Calculations on SrPb3 in No. 221 (+1% biaxial strain in the (111) plane) with GGA-PBEsol (remark: doubtful) yield a mean carrier speed at the Fermi energy of 5.365 10⁵ m/s.
With PET-OMat-S (machine-learned potential), we obtain for InAlSb2 in P3m1 (on the lattice of GaAlSb2) (remark: without LO-TO splitting) a highest Γ-point phonon frequency of 326 1/cm.
Calculations on VWSe4 in No. 187 with rSCAN yield a density of electronic states g(E) within roughly 0.2 eV on either side of the Fermi level of 0.098 states/eV per atom, a DOS spin polarization near EF of -46.10 % and a largest single-site spin moment (m_max) of 1.034 μB.
Calculations on orthorhombic PtGe (-2.4% biaxial strain in the (001) plane) with GGA-PBEsol yield a largest Ge–ligand distance in the first coordination shell of 2.664 angstrom and an ε⊥ (normal to the (001) plane) of 2.818 %.
With SevenNet-0+D3(BJ) (machine-learned potential), we obtain for rutile-type CaBr2 in P42/mnm a V/N of 33.2 Å³ per atom. When CaBr2 (Pnnm) is measured, the volume is 32.74 Å³/atom (diffraction).
With GGA-PBEsol, we obtain for tetragonal PbTiO3 (-2.25% uniaxial strain along [001], other dimensions held) an average electronic part of the relative permittivity of 6.376, a long-wavelength refractive index n∞ averaged over polarisation directions of 2.525 and a birefringence Δn (ne − no) of -0.074. Measurements on unstrained PbTiO3 (P4mm) find an electronic permittivity of 7 (300 K). Measurements on unstrained PbTiO3 (tetragonal, P4mm) find a refractive index of 2.75 (at 589 nm).
Calculations on Mg4CdO5 in I4/m (on the lattice of Mg4ZnO5) with GGA-PBE yield an average nearest-neighbor distance ⟨dNN⟩ of 2.042 angstrom and a Cd-site bond length averaged over the 6 nearest neighbours of 2.230 angstrom.
Calculations on Mg2TeS in No. 115 with GGA-PBEsol (remark: doubtful: it includes the strain energy of another functional's geometry) yield a formation energy of -1.07 eV/atom.
Calculations on Fe4CdB4Pb in No. 65 with r²SCAN yield a net magnetic moment μ of 0.68 μB/atom.
With PET-OMAD-S (machine-learned potential), we obtain for Si5Ge7 in No. 143 a formation energy of 0.01 eV/atom.
With GGA-PBE, we obtain for Fe2CoNi5 in No. 47 (remark: doubtful: it includes the strain energy of another functional's geometry) a formation energy of -0.06 eV/atom.
With HSE, we obtain for Na2MnF6 in Fm-3m a largest single-site spin moment (m_max) of 2.884 μB.
Calculations on Zr2HfS6 in No. 164 with SevenNet-0 (machine-learned potential) (remark: doubtful: the cell is unstable against strain in DFT) yield a Hill shear modulus of 27.90 GPa, a VRH Young's modulus of 78.00 GPa, a single-crystal elastic constant C11 of 162.5 GPa, a single-crystal elastic constant C12 of 102.8 GPa, a single-crystal elastic constant C13 of 116.6 GPa and a single-crystal elastic constant C33 of 149.9 GPa.
With GGA-PBE, we obtain for WNbO4 in No. 65 a V/N of 11.7 Å³ per atom.
With DFT-LDA, we obtain for Ti2GeSi3 in No. 5 a density of electronic states g(E) within roughly 0.2 eV on either side of the Fermi level of 0.382 states/eV per atom.
With GGA-PBE, we obtain for CaGaAl2As in No. 156 (-1% uniaxial strain along [0001]) a density of electronic states g(E) within roughly 0.2 eV on either side of the Fermi level of 0.231 states/eV per atom, a total energy per atom referenced to zero strain of 0.579 meV per atom and a longitudinal stress in uniaxial tension (+) or compression (−) of -0.703 GPa.